Computed values

Calculations on Mn2Fe3Al4 (P-3m1) with DFT-PBEsol (remark: the magnetic order is undecided) yield a total magnetic moment per atom of 0.0 μ_B/atom.
With DFT-r2SCAN, we obtain for CuYTe2 (P2/m, no. 10) a calculated electronic band gap of 0.4 eV. As measured, CuYTe2 (low-temperature trigonal, P-3m1) has a band gap of 0.6 eV (ceramic).